First-principles data

compound; space group; system; theory; elastic constant C44 [GPa]; Poisson's ratio (Hill average); longitudinal speed of sound in a polycrystal [km/s]; transverse speed of sound in a polycrystal [km/s]; elastic Debye temperature [K]; measured
B2 AlRu; Pm-3m; pressure: 6 GPa; PBEsol; 150.0; 0.281; 7.080; 3.909; 553.9; AlRu (Pm-3m) at ambient pressure: Poisson's ratio 0.28 (polycrystal, experimental column of Table 8)